{"compound": "Hf2Se3Te", "space_group": "P3m1", "system": "-0.75% uniaxial strain along [1-100]", "method": "HSE06+D3(BJ)", "volume [Å³/atom]": 24.7}
{"compound": "Zn2HgCd3Te3Se3", "space_group": "Cm", "method": "HSEsol", "volume [Å³/atom]": 28.9}
{"compound": "Zr4YO9", "space_group": "P1", "system": "at 5 GPa", "method": "DFT (PBEsol)", "volume [Å³/atom]": 11.7}
{"compound": "Ir2MoTi3", "space_group": "Cmmm", "system": "+1% biaxial strain in the (001) plane", "method": "OFR2", "volume [Å³/atom]": 14.9}
{"compound": "SnZnAgNaS4", "space_group": "I-4", "method": "vdW-DF-cx", "volume [Å³/atom]": 23.5}
{"compound": "Ga4InNAs4", "space_group": "R3m", "method": "PET-MAD-S 1.6 (machine-learned potential)", "volume [Å³/atom]": 21.2}
{"compound": "B19 VPt", "space_group": "Pmma", "system": "-1.6% uniaxial strain along [010]", "method": "MACE-MPA-0 (machine-learned potential)", "volume [Å³/atom]": 14.2, "expt.": "unstrained VPt (P4/mmm): volume = 14.08 Å³/atom (diffraction)"}
{"compound": "Cr3V", "space_group": "Fm-3m", "method": "DFT (r2SCAN)", "volume [Å³/atom]": 11.6}
{"compound": "Al3GaN4", "space_group": "P3m1", "method": "MACE-MPA-0 (machine-learned potential)", "volume [Å³/atom]": 10.9}
{"compound": "distrontium titanate (Sr2TiO4)", "space_group": "Pbam", "method": "DFT (r2SCAN)", "volume [Å³/atom]": 13.8, "expt.": "Sr2TiO4 (I4/mmm): volume = 13.58 Å³/atom (diffraction)"}
{"compound": "NiGdCdGe2", "space_group": "F222", "method": "SevenNet-l3i5 (machine-learned potential)", "volume [Å³/atom]": 19.2}
{"compound": "Mo2SiC", "space_group": "Imm2", "method": "OFR2", "volume [Å³/atom]": 11.9}
{"compound": "zirconium monophosphide (ZrP)", "space_group": "R3m", "method": "DFT (PBEsol)", "volume [Å³/atom]": 18.1, "expt.": "ZrP (Fm-3m): volume = 18.30 Å³/atom (diffraction)"}
{"compound": "CaMnRhP2", "space_group": "I-4m2", "system": "-1% uniaxial strain along [100]", "method": "hybrid DFT (HSE06)", "volume [Å³/atom]": 15.0}
{"compound": "Al2MgBa2As4", "space_group": "C2/m", "method": "DFT (r2SCAN)", "volume [Å³/atom]": 25.7}
{"compound": "Cs2NaIrCl6", "space_group": "P-3m1", "method": "PET-OMAD-S (machine-learned potential)", "volume [Å³/atom]": 29.7}
{"compound": "InCdRbBr6", "space_group": "P312", "method": "PET-OMAD-S (machine-learned potential)", "volume [Å³/atom]": 36.3}
{"compound": "bcc elemental tantalum", "system": "+1.2% uniaxial strain along [111]", "method": "DFT (PBEsol)", "volume [Å³/atom]": 17.7, "expt.": "unstrained Ta (Im-3m): volume = 18.01 Å³/atom (diffraction)"}
{"compound": "Ca4P2ClI", "space_group": "R-3m", "method": "DFT (r2SCAN)", "volume [Å³/atom]": 27.6}
{"compound": "YScTi", "space_group": "I4mm", "method": "optB88-vdW", "volume [Å³/atom]": 23.8}
{"compound": "Hf4SbC2As", "space_group": "P-6m2", "method": "DFT (PBEsol)", "volume [Å³/atom]": 16.2}
{"compound": "ZnHgC4N4Se3S", "space_group": "P1", "method": "DFT (r2SCAN)", "volume [Å³/atom]": 21.9}
{"compound": "strontium gallium sulfide (SrGa2S4)", "space_group": "I422", "method": "DFT (PBEsol)", "volume [Å³/atom]": 22.9}
{"compound": "CuAu-I ordered GaInAs2", "method": "DFT (r2SCAN)", "volume [Å³/atom]": 25.5}